DFT results

With r2SCAN, we obtain for ScZrRh6Be in F-43m a density of 9.76 g/cm³, an energy above competing phases of 31 meV/atom, a cohesive energy of 5.83 eV/atom and a states at Fermi level of 0.56 per eV per atom.

Calculations on NaBaAu₂Sb₂ in P-3m1 with r2SCAN+rVV10 yield a shear modulus of 21 GPa and a Young's modulus of 53 GPa.

With r2SCAN, we obtain for K₂Zr(PO₄)₂ in P-3 a density of 2.85 g/cm³, an energy above competing phases of -22 meV/atom and a cohesive energy of 5.66 eV/atom.

Calculations on Fe2WSi in Fm-3m with r2SCAN yield a magnetic moment of 0.00 μB per atom.

With PBE, we obtain for RbPO₃ in P2₁ a formation energy of -2.24 eV per atom. In experiments on RbPO3 (P21/c), the formation enthalpy is -1237 kJ/mol, or -2.565 eV/atom (298.15 K, National Bureau of Standards evaluation of decomposition pressures).

With r2SCAN, we obtain for Na₄Cu₃MnO₁₀(O₂) in P1 a formation energy of -1.10 eV per atom.

With PBE, we obtain for HoCo₂B₂ in I4/mmm a formation energy of -0.58 eV per atom.

Calculations on Fe(BF₄)F in P4/n with r2SCAN+U yield a magnetic moment of 0.00 μB per atom.

With PBEsol against the same mixture, we obtain for ordered Rb₀.₂Li₀.₈F in I4₁/amd (compare: mixture) an energy in PBEsol above the mixture of its competing phases of 42 meV per atom.

Calculations on LaRhPb in P-62m with r2SCAN yield a volume of 24.0 Å³ per atom.

Calculations on ZrCo2Al5 in I4/mmm with r2SCAN yield a density of 4.99 g/cm³, an energy above competing phases of 13 meV/atom, a cohesive energy of 4.66 eV/atom and a states at Fermi level of 0.40 per eV per atom.

With r2SCAN, we obtain for ThTiO₄ in I4₁/amd a bulk modulus of 165 GPa, a shear modulus of 52 GPa and a Young's modulus of 141 GPa.

With r2SCAN, we obtain for Ti₂CoIr in Fm-3m (treated as non-magnetic) a formation energy of -0.59 eV per atom.

Calculations on Pb₂AlBr₇ in P31m with DD-RSH-CAM with spin-orbit coupling yield a computed band gap of 4.35 eV.

Calculations on P₈O₁₅ in R3 with r2SCAN+D4 yield a density of 2.45 g/cm³ and an energy above competing phases of 120 meV/atom.

With PBE, we obtain for RbAgThTe₃ in Cmcm a magnetic moment of 0.00 μB per atom.

Calculations on Zr₂TiVO₈ in I-42m with r2SCAN yield a volume of 10.5 Å³ per atom.

Calculations on Ti₃NbAl₂ in P-3m1 with r2SCAN yield a density of 4.85 g/cm³, a cohesive energy of 4.97 eV/atom and a states at Fermi level of 0.96 per eV per atom.

Calculations on U₃VSb₅ in P6₃/mcm with PBE yield a largest atomic moment of 2.27 μB, a magnetisation of 0.48 T, a size of the spin polarisation at Fermi level of 86 % and a lead of parallel spins over the best other order of 15 meV per magnetic atom.

With r2SCAN+U, we obtain for Cr₃TiO₄ in Cmmm (remark: the magnetic order is undecided) a largest atomic moment of 2.88 μB, a magnetisation of 0.24 T and a lead of parallel spins over the best other order of -93 meV per magnetic atom.

Calculations on CeNiC₂ in Amm2 with r2SCAN yield a volume of 13.2 Å³ per atom.

Calculations on Na₂IrO₄ in P-1 with r2SCAN yield a formation energy of -1.25 eV per atom.

With r2SCAN, we obtain for TaW₆Ge in I4/mcm a formation energy of 0.21 eV per atom.

Calculations on Ag₂CaSiSe₄ in I-42m with HSE06 yield a volume of 24.5 Å³ per atom.